DFT results

r2SCAN+rVV10 predicts that the (111) surface of SiI2Br [C2/m] has a surface energy of 0.11 J/m².
PBEsol+DMFT at 600 K with a fixed double counting gives B1 Ca1 Ni4 [P6/mmm, no. 191] a magnetic ions' share of the states at the poorer edge of the gap by DMFT, taken as 0 if there is no gap or a wide band sets it of 0.00 %.
PBE0 gives Ca5(BO3)3Cl [C2221] a theoretical band gap of 6.63 eV.
r2SCAN+rVV10 gives Ge1 Te2 [P-3m1, no. 164] a bulk modulus of 59 GPa.
r2SCAN predicts that Ba1 Sn3 [I4/mmm, no. 139] has a volume of 31.9 Å³ per atom. As measured, Ba1 Sn3 (P63/mmc) has a volume of 30.93 Å³/atom (120 K, diffraction).
r2SCAN predicts that Co2 Mn5 [R-3m, no. 166] has a volume of 12.7 Å³ per atom.
r2SCAN+rVV10 gives Sn1 Te1 [Pnma, no. 62] a density of 6.35 g/cm³, an energy above competing phases of 13 meV/atom and a cohesive energy of 3.26 eV/atom. Experimentally, Sn1 Te1 (Fm-3m) has a density of 6.5 g/cm³ and a cohesive energy of 568 kJ/mol (heats of formation).
r2SCAN gives a (100) slab of Al3 C4 Y5 [P4/mbm, no. 127] a surface energy of 1.58 J/m².